Simulation summary

Formula & Space group & System & Method & Calculated band gap [eV] & experiment \\
\hline
orthopyroxene MgGeO$_3$ & - & - & CAM-B3LYP & 8.33 & optical gap 5.68 eV (polycrystal, 295 K, diffuse reflectance) \\
CoPt2Cu3 & Pmmm & +1.5% biaxial strain in the (001) plane, other dimensions held & r²SCAN-L & 0.00 & - \\